Simulation summary

## orthorhombic CdP2
GW (G0W0@PBE) results
calculated band-gap energy: 2.02 eV
experiment: CdP2 (phase not stated): band gap 2.02 eV

## MgZn3Te4 in P-43m, under biaxial strain of +3% in the (110) plane
PBEsol results
remark: without LO-TO splitting
highest Γ-point phonon frequency: 253 1/cm

## Co3IrSb4Te4 in R3
LDA+U results
remark: doubtful: the gap is so narrow that the bands may be inverted
electron effective mass: 1.38 m_e

## Hg4SSeTe2 in R3m
MACE-MPA-0 (machine-learned potential) results
enthalpy of formation: -0.16 eV per atom

## Ag2CuIn in Pmm2
SCAN+rVV10 results
remark: doubtful: it relaxed to a cell whose proportions differ from the given one's by over 8%
mean atomic volume: 16.6 A^3/atom

## BaGa2Si2 in P-3m1
LDA results
mean atomic volume: 22.9 A^3/atom

## Ti3MoGe2 in P-3m1
SCAN+rVV10 results
density of electronic states g(E) within roughly 0.2 eV on either side of the Fermi level: 0.678 states/eV per atom

## W2GeSi3 in C2
LDA results
remark: doubtful: it includes the strain energy of another functional's geometry
enthalpy of formation: -0.18 eV per atom

## K2Ca2BiAs in P4mm
PBEsol results
arithmetic mean of the Voigt and Reuss shear moduli: 10.16 GPa
E_VRH: 26.09 GPa
elastic stiffness c11: 41.39 GPa
elastic stiffness c12: 3.80 GPa
elastic stiffness c13: 14.44 GPa

## In4P3As in Amm2
PBEsol results
remark: without LO-TO splitting
highest Γ-point phonon frequency: 316 1/cm

## NiSe in R-3m
HSEsol results
calculated band-gap energy: 0.00 eV

## ZnCuIr4Sn4 in C2/m
HSE06 results
mean atomic volume: 17.8 A^3/atom

## YAgTiS4 in Imma
PET-OMAD-S+D3(BJ) (machine-learned potential) results
mean atomic volume: 20.4 A^3/atom

## CuAgAl2Te4 in I-4
PBEsol results
arithmetic mean of the Voigt and Reuss shear moduli: 21.24 GPa
E_VRH: 56.32 GPa
max. Γ phonon freq. (computed cell): 317.1 1/cm
ΔE_mix vs. I-42d AgAlTe2 and I-42d CuAlTe2: 4.805 meV/atom
isotropic Poisson ratio (VRH): 0.326
v_L (polycrystal): 3.906 km s⁻¹

## SnGe5S2Te4 in Cm, uniaxial strain ε = +2% along [100]
r2SCAN results
lowest q = 0 optical phonon frequency ν_opt (minus sign if imaginary): 26.63 1/cm

## MgCd2SeTe2 in P3m1
LDA results
remark: doubtful
mean electronic dielectric constant ε_∞: 7.785
long-wavelength refractive index n_∞ averaged over polarisation directions: 2.790

## MgGeAs2 in I-42d
Hartree-Fock results
calculated smallest valence-to-conduction band gap at the same k-point: 7.046 eV

## Li4SrSb2 in R-3m
HSE06 results
calculated smallest valence-to-conduction band gap at the same k-point: 2.049 eV

## Zr2VC2N in P-3m1
PET-OMAD-S (machine-learned potential) results
enthalpy of formation: -1.13 eV per atom

## La2Al2SeS3 in Pm
r2SCAN results
remark: doubtful
directionally averaged hole effective mass (harmonic mean): 0.945 m_e

## Ga2Al3P3As2 in Imm2
RS-DDH results
calculated band-gap energy: 2.12 eV

## HfSnO4 in I-4m2, under biaxial strain of -0.8% in the (110) plane
M08-SO results
calculated smallest valence-to-conduction band gap at the same k-point: 8.247 eV

## Pt3Mg in Pm-3m
HSE06 results
calculated band-gap energy: 0.00 eV

## TiAg2 in P6/mmm
MS1 results
mean atomic volume: 16.8 A^3/atom

## ScZr3 in P4/mmm, keeping the YZr3 lattice
PBEsol results
remark: without LO-TO splitting
highest Γ-point phonon frequency: 154 1/cm

## CaY2Te3 in P-3m1
r2SCAN results
a-axis length: 4.416 Å
lattice parameter c: 10.74 Å
density ρ: 5.498 g/cm³
mean NN distance: 3.095 Å

## Au3Sn6Bi2Sb in C2/m
r²SCAN+SOC results
density of electronic states g(E) within roughly 0.4 eV on either side of the Fermi level: 0.444 states/eV per atom

## Na3H2At in I4/mmm, under biaxial strain of +2% in the (001) plane
r2SCAN results
lowest q = 0 optical phonon frequency ν_opt (minus sign if imaginary): 58.04 1/cm
mean electronic dielectric constant ε_∞: 3.385
long-wavelength refractive index n_∞ averaged over polarisation directions: 1.840
Δn (n_e − n_o): 0.006

## Ta4Mo3 in P6/mmm
HSE06 results
density of electronic states g(E) within roughly 0.2 eV on either side of the Fermi level: 0.671 states/eV per atom
arithmetic mean of the Voigt and Reuss shear moduli: 71.64 GPa
E_VRH: 194.8 GPa
elastic stiffness c11: 374.6 GPa
elastic stiffness c12: 208.7 GPa
elastic stiffness c13: 140.4 GPa

## TiS in P63/mmc
LDA results
mean atomic volume: 14.0 A^3/atom
experiment: volume 15.18 Å³/atom (diffraction)

## Ca2La4CoNi3 in Cm
MACE-MPA-0 (machine-learned potential) results
arithmetic mean of the Voigt and Reuss shear moduli: 13.79 GPa
E_VRH: 36.76 GPa
max. Γ phonon freq. (computed cell): 152.0 1/cm
ΔE_mix vs. Cmmm CaLa2Ni2 and Cmmm CaLa2Co2: 0.854 meV/atom
isotropic Poisson ratio (VRH): 0.333
v_L (polycrystal): 3.173 km s⁻¹

## Ag2HgSnSe2Te2 in Fmm2
r2SCAN results
density of electronic states g(E) within roughly 0.2 eV on either side of the Fermi level: 0.051 states/eV per atom